SevenNet-l3i5 (machine-learned potential) gives a (0001)-oriented trigonal tellurium surface (space group P3_121) (t_film = 8.0 Å) a surface energy of 0.2 J/m2.
PBE gives a (10-10)-oriented Ga6AsP2Sb3 surface (space group P31m) (t_film = 6.2 Å) an ionization energy of 5.0 eV.
PBE predicts that Sn3Si5 (space group P-43m) has a density of 3.991 g/cm³, a mean distance to the nearest neighbour of 2.492 Å, a lattice constant a of 5.911 Å, a mean distance from Si to its 4 nearest neighbours of 2.534 Å and a mean distance from Sn to its 4 nearest neighbours of 2.609 Å.
PBE predicts that a (100) slab of Li2CN2 (lithium cyanamide) (space group I4/mmm) (t_film = 3.7 Å) has an electron affinity of 1.4 eV.
PET-MAD-S 1.6 (machine-learned potential) gives a neutral Ta vacancy in ZrTaC2 (space group P4/mmm) (32-atom cell, chemical potentials of the pure elements) a formation energy of 5.7 eV.
PBEsol predicts that Sc substituting for Ti (10-fold site) in Ti2Pt2GeSi (space group R3m) (biaxial ε∥ = -0.8% in (0001) ({111} in cubic indices), 1/8 substitution) has a calculated widest gap near the Fermi level of 0.730 eV and a calculated gap between filled and empty levels of 0.000 eV.
PBE gives a (10-10)-oriented hexagonal gallium nitride surface (t_film = 5.6 Å) an electron affinity of 3.9 eV. When it is measured, the electron affinity is 4.06 eV ((10-10) face, scanning tunnelling spectroscopy in vacuum).
PBE gives a neutral Te self-interstitial in marcasite iron ditelluride (space group Pnnm) (supercell of 24 atoms) a largest shift of a host atom of 2.449 Å.
PBEsol gives the (100) surface of Al3PAs2 (space group I-4m2) (5.9 Å film) an electron affinity of 5.3 eV.
rev-vdW-DF2 predicts that a sheet of Ge2PBr (space group Pmn21) (2 layers) has an ionization energy of 5.7 eV.
PBEsol predicts that Cu3Au-type Au3Li has a mean Fermi velocity of 8.117 10⁵ m/s.
PET-OMAD-S (machine-learned potential) gives a neutral S vacancy (site 1 of 7) in NbW3S7Se (space group Pm) (24-atom cell, from the pure elements) (remark: doubtful: it includes the strain energy of another functional's geometry) a formation energy of 3.4 eV.
PBE gives the (100) surface of rutile MoO2 (space group P42/mnm) (4.7 Å film) a mean distance to the nearest neighbour of 1.911 Å, a distance between the film's outermost nuclei of 4.309 Å and a shortest distance between two atoms of 1.904 Å.
LDA predicts that the (010) surface of PdNiSi2 (space group Pmn21) (10.9 Å film) has a surface energy of 2.2 J/m2.
PBE gives Cd substituting for Ag in B2 LuAg (substituted fraction x = 1/16) a lattice constant a of 3.567 Å, a mean distance from the doped site to its 8 nearest neighbours of 3.133 Å and a change in volume per atom of 0.639 %.
PBEsol gives a (110)-oriented rock-salt lithium chloride surface (space group Fm-3m) (t_film = 19.7 Å) an ionization energy of 6.7 eV.
PBE gives GaAl2N2As (space group P2_1) a lattice constant a of 5.932 Å, a lattice constant b of 5.527 Å, a lattice constant c of 5.940 Å, a density of 4.431 g/cm³, a mean distance to the nearest neighbour of 2.022 Å and a β of the conventional cell of 119.3 °.
PBEsol gives a (010)-oriented PtNiSi2 surface (space group Pmc2_1) (t_film = 5.9 Å) a density of states within about 0.2 eV of the Fermi level of 0.635 states/eV per atom.
PBEsol predicts that a (110)-oriented zircon-type yttrium arsenate surface (space group I4_1/amd) (t_film = 5.0 Å) has an electron affinity of 4.1 eV.
PBEsol predicts that the (110) surface of PtNi3 (space group P4/mmm) (5.6 Å film) has a mean distance to the nearest neighbour of 2.420 Å, a distance between the film's outermost nuclei of 3.814 Å and a shortest distance between two atoms of 2.357 Å.
HSEsol gives MgCdZn6O8 (space group Cm) a calculated band gap of 2.4 eV.
WC predicts that a (110)-oriented Mn2CoNi surface (space group P4/mmm) (t_film = 8.1 Å) has a net magnetic moment of 2.0 μB/atom.
PBEsol predicts that a (010)-oriented GeSiO4 surface (space group Cmmm) (t_film = 9.2 Å) has a mean distance to the nearest neighbour of 1.801 Å, a distance between the film's outermost nuclei of 8.434 Å and a shortest distance between two atoms of 1.705 Å.
revPBE+D3(BJ) predicts that a nanosheet of InS (indium monosulfide) (space group P6_3/mmc) (1L nanosheet) has an ionization energy of 6.3 eV.
HSE06@PBE gives a (110)-oriented BeZnO2 surface (space group I-42d) (t_film = 9.1 Å) an ionization energy of 7.8 eV.
PBE gives a neutral Sn vacancy (site 3 of 3) in SnSiGe2 (space group P1) (24-atom cell, chemical potentials of the pure elements) (remark: doubtful) a formation energy of 2.1 eV.
PBE+D4 predicts that a (11-20)-oriented GaAlAsBi surface (space group R3m) (t_film = 10.5 Å) (remark: doubtful: it includes the strain energy of another functional's geometry) has a surface energy of 0.6 J/m2.
LDA+U predicts that SrPbHfTiO6 (space group I-4) has a volume of 12 Å³/atom.
PET-OMat-S (machine-learned potential) gives a neutral Sb-on-Ga antisite (next to 4 Sb) in Ga3AsSb2 (space group I-4m2) (30-atom cell, from the pure elements) a formation energy of 1.6 eV.
PBE predicts that a neutral As-on-Fe antisite in SrFe2As2 (space group I4/mmm) (25-atom cell) (remark: doubtful) has a mean outward shift of the defect site's first shell of neighbours of 0.321 Å and a largest shift of a host atom of 0.333 Å.
GFN1-xTB (tight binding) gives WMo3S4Se4 (space group Pm) (remark: doubtful: it relaxed to a cell whose proportions differ from the given one's by over 8%) a calculated widest gap near the Fermi level of 0.846 eV and a calculated gap between filled and empty levels of 0.846 eV.
LDA gives a sheet of HfSSe (space group P3m1) (3 layers) (remark: doubtful) an electron affinity of 5.3 eV.